Simulation summary

## CuGaS2 (P3m1)
GGA-PBE results
calculated density: 4.204 g/cm³
average nearest-neighbor distance: 2.271 Å
lattice parameter a: 3.801 Å
cell parameter along the c axis: 6.231 Å
shortest interatomic distance involving Cu: 2.283 Å
experimental value: CuGaS2 (gallite, I-42d): density = 4.4 g/cm³

## SrSe2 (I4/mcm), on the lattice of SrS2
HSE06@PBE results
theoretical minimum direct band gap: 2.204 eV

## Cr2AlC MAX phase (P63/mmc)
MACE-MPA-0 (machine-learned potential) results
E_form: -0.21 eV/atom

## TmVO4 (I41/amd), uniaxial strain ∥ [110]: +2%
r²SCAN results
max. atomic spin moment ms: 1.912 μB

## Zr2NO (R-3m)
revTPSS results
density of states within about 0.2 eV of the Fermi energy: 0.390 states/eV per atom
average Fermi velocity: 7.284 10⁵ m/s

## Mn2Ni2N (Cmmm), under 6 GPa
MACE-MPA-0 (machine-learned potential) results
cell volume per atom: 10.6 Å³ per atom

## LuTaO4 (P-4m2)
r²SCAN results
hole eff. mass (directional harmonic avg.): 1.299 m_e

## Ga3N2P (P63mc)
RPBE results
density of states within about 0.4 eV of the Fermi energy: 0.060 states/eV per atom

## HfWZr2Si4 (Pm), uniaxial strain ∥ [010]: -2%
GGA-PBEsol results
lattice parameter a: 5.160 Å
length of lattice vector b: 3.691 Å
cell parameter along the c axis: 6.757 Å
calculated density: 8.479 g/cm³
average nearest-neighbor distance: 2.528 Å
min. Hf–1NN distance: 2.681 Å

## ZnSnSb2 (I-42d), uniaxial strain ∥ [001]: -0.8%
BLYP+D3 results
elastic strain energy: 0.268 meV/atom
uniaxial stress σ (positive in tension): -0.306 GPa

## InGa5As3Bi3 (P3m1)
PET-OMat-S+D3(BJ) (machine-learned potential) results
cell volume per atom: 28.5 Å³ per atom

## Ba2ZrPbO6 (Fm-3m), -1.5% equibiaxial strain in (111)
GGA-PBEsol results
cell volume per atom: 14.8 Å³ per atom

## BaPdZnAs2 (C2/m)
PW91 results
density of states within about 0.2 eV of the Fermi energy: 0.458 states/eV per atom

## TaNb2CN2 (P-6m2)
GGA-PBEsol results
softest optical mode frequency at q = 0 (negative if unstable): 134.1 cm^-1

## cubic SrTiO3
GGA-PBE results
softest optical mode frequency at q = 0 (negative if unstable): -138.3 cm^-1
average ε∞: 6.288
experimental value: electronic permittivity = 6.1 (from refractive index squared)

## HfGeO4 (P-4m2), lattice parameters set to HfTiO4 values
revPBE results
theoretical minimum direct band gap: 1.011 eV

## Hf3InN4 (Pm-3m)
SevenNet-l3i5 (machine-learned potential) results
remark: without LO-TO splitting
highest optical phonon frequency at Γ: 439 cm^-1

## MoReS4, nanosheet, in-plane uniaxial ε = +0.5%, ⊥ shortest lattice translation
MS2 results
density of states within about 0.2 eV of the Fermi energy: 0.541 states/eV per atom

## RuPt2Te6 (C2/m)
r²SCAN results
density of states within about 0.2 eV of the Fermi energy: 0.414 states/eV per atom

## HfWN2 (P-6m2)
SCAN results
remark: doubtful: it includes the strain energy of another functional's geometry
E_form: -0.90 eV/atom

## matlockite (PbFCl) (P4/nmm)
SevenNet-l3i5 (machine-learned potential) results
elastic stiffness constant C44: 13.74 GPa
ν_VRH: 0.333
longitudinal sound speed in the polycrystalline material: 2.961 km s⁻¹
polycrystalline transverse sound velocity: 1.481 km s⁻¹
Debye characteristic temperature from elastic data: 178.9 K

## 36R-ZnS (R3m)
r²SCAN results
cell volume per atom: 19.5 Å³ per atom
experimental value: ZnS (8-layer polytype, P63mc): volume = 19.71 Å³/atom (diffraction)

## wurtzite SiGe (P63mc)
GGA-PBE results
theoretical minimum direct band gap: 0.371 eV

## Ti2MoNbRu4 (Pmmm)
r²SCAN results
theoretical VBM–CBM gap: 0.00 eV

## ordered Zr1.5Ti0.5N (Pm)
PET-MAD-S 1.6 (machine-learned potential) results
softest optical mode frequency at q = 0 (negative if unstable): 68.26 cm^-1

## Ag3SBr (R32)
HSE results
theoretical VBM–CBM gap: 1.14 eV
experimental value: Ag3SBr (cubic anti-perovskite, Pm-3m): band gap = 0.97 eV (film, photothermal deflection spectroscopy)

## YN (P63/mmc), NiAs-type before relaxation
PET-OMAD-S (machine-learned potential) results
E_form: -1.52 eV/atom
experimental value: YN (fcc, Fm-3m): formation enthalpy = -71.5 kcal/mol (298 K)

## LiSnBi (F-43m)
GGA-PBEsol results
calculated density: 6.011 g/cm³
average nearest-neighbor distance: 3.108 Å
lattice parameter a: 7.178 Å
⟨d⟩ from the Sn site to its 4 NNs: 3.108 Å

## double perovskite Ba2NdNbO6
GGA-PBE results
max. atomic spin moment ms: 2.922 μB

## PbZnSe2 (R-3m)
HSE results
theoretical VBM–CBM gap: 0.00 eV

## BaSrRu2O6 (Amm2)
GGA-PBEsol results
cell volume per atom: 12.4 Å³ per atom

## Mn3Co3Pt2 (P4mm), -2% equibiaxial strain in (001)
r²SCAN results
remark: not the ground state; doubtful
elastic strain energy: 3.354 meV/atom